DFT results

compound, symmetry, case, functional, remark, result, experimental value
ilmenite-type lithium metaarsenate, -, -, DD-RSH-CAM with spin-orbit coupling, -, theoretical minimum direct energy gap less the fundamental gap with the dielectric-dependent range-separated hybrid DD-RSH-CAM 0.18 eV, -
chalcopyrite copper gallium sulfide, -, -, r²SCAN+rVV10, -, K0 89 GPa, bulk modulus = 96 GPa
Y6C2N, "C2/m, No. 12", (20-1) surface plane, r²SCAN, -, γ_surf 0.87 J m-2, -
Ni-Cu-Zn compound Ni4Cu4Zn, "I4/mmm, No. 139", (301) surface plane, r²SCAN, -, γ_surf 1.80 J m-2, -
K3NaSe2, P21/m, (100) surface, r²SCAN+rVV10, -, γ_surf 0.31 J m-2, -
RbNbOI4, "C2, No. 5", -, HSE, -, theoretical minimum direct band gap 1.72 eV; theoretical band gap in the presence of spin-orbit coupling 1.60 eV, -
HoCl2F, "C2/c, No. 15", -, HSE, 4f levels left out, theoretical minimum direct band gap 6.32 eV, -
IrPTe, Pbca, -, r²SCAN, -, electronic contribution to the dielectric constant from r2SCAN 17.37, -
Dy2Mn12P7 (dysprosium manganese phosphide), "P-6, No. 174", (10-10) surface plane, r²SCAN, "on the Mn2P side of (10−10), next to Mn", r2SCAN activation energy for dissociation of adsorbed NH3 0.70 eV; r2SCAN dissociative adsorption energy of NH3 (adjacent fragments) -2.23 eV; TS energy for NH3 bond scission calculated with the r2SCAN meta-GGA -0.347 eV, -
MgCr2S4, Fd-3m, -, r²SCAN, -, minimum anti-site pair energy 1.59 eV, -
ZnFeSi2O6, "C2/c, No. 15", (010) surface plane, r²SCAN+U+rVV10, -, γ_surf 0.99 J m-2, -
Ba3GaO, Pm-3m, (211) surface, r²SCAN, -, electron work function 2.22 eV, -
Sc-In compound ScIn2, "Cmmm, No. 65", (110) surface plane, r²SCAN+rVV10, -, electron work function 4.32 eV, -
Ti2GaN, P63/mmc, -, r²SCAN+rVV10, -, formation energy from the elements -1.38 eV/atom, -
NiGa7Si8O28, "P1, No. 1", (01-1) surface plane, r²SCAN, -, γ_surf 1.31 J m-2, -
Ni7PdS16 (nickel palladium sulfide), "R-3, No. 148", -, r²SCAN, -, total magnetic moment per atom 0.00 μB/atom, -